| Formula | Space group | Case | Method | Remark | Calculated min. direct gap [eV] | experiment |
|---|---|---|---|---|---|---|
| rhombohedral PbB$_{2}$GeO$_{6}$ | R$\bar{3}$, No. 148 | (0001) in-plane biaxial strain of -1.5%, no out-of-plane cell relaxation | HSE06@PBE | - | 5.775 | - |
| h-BN | P6$_{3}$/mmc, No. 194 | -1.6% [1$\bar{1}$00] uniaxial strain | HSE06@PBE | doubtful: the k-points may have missed a band edge, or a crossing of bands | 4.857 | BN (hexagonal (h-BN), P63/mmc): smallest direct gap = 6.4 eV (film, 300 K, photocurrent spectroscopy) |
| α-Zr$_{2}$N$_{2}$S | - | under biaxial strain of +2.4% in the (11$\bar{2}$0) plane | GGA-PBE | - | 1.671 | - |
| monoclinic Zr$_{2}$TiGeO$_{8}$ | Cm, No. 8 | under 20 GPa pressure | B3LYP | - | 5.573 | - |
| Pb2CdTe3 | P-3m1 | - | RPBE | - | 0.957 | - |
| hexagonal InS | P6$_{3}$/mmc, No. 194 | - | vdW-DF-cx | - | 0.752 | InS (β, orthorhombic): smallest direct gap = 2.58 eV |
| rhombohedral Ga$_{5}$AlN$_{6}$ | R3, No. 146 | ε = +1% along [0001], all other strain components zero | HSE06@PBE | - | 3.442 | - |
| WSe2 | - | sheet | GGA-PBE | - | 1.547 | - |
| trigonal Ga$_{2}$PI | P3m1, No. 156 | - | rev-vdW-DF2 | - | 0.635 | - |
| lonsdaleite (C) | P6$_{3}$/mmc, No. 194 | under biaxial strain of +2% in the (0001) plane | SCC-DFTB (tight binding) | - | 6.184 | unstrained C (diamond, Fd-3m): smallest direct gap = 7.5 eV (approximate) |
| Pb8STe7 | Pmmm | - | HSE06 | - | 0.848 | - |
| monoclinic In$_{3}$AlB$_{2}$N$_{6}$ | Cm, No. 8 | under 2.5 GPa pressure | PBEsol0 | - | 2.458 | - |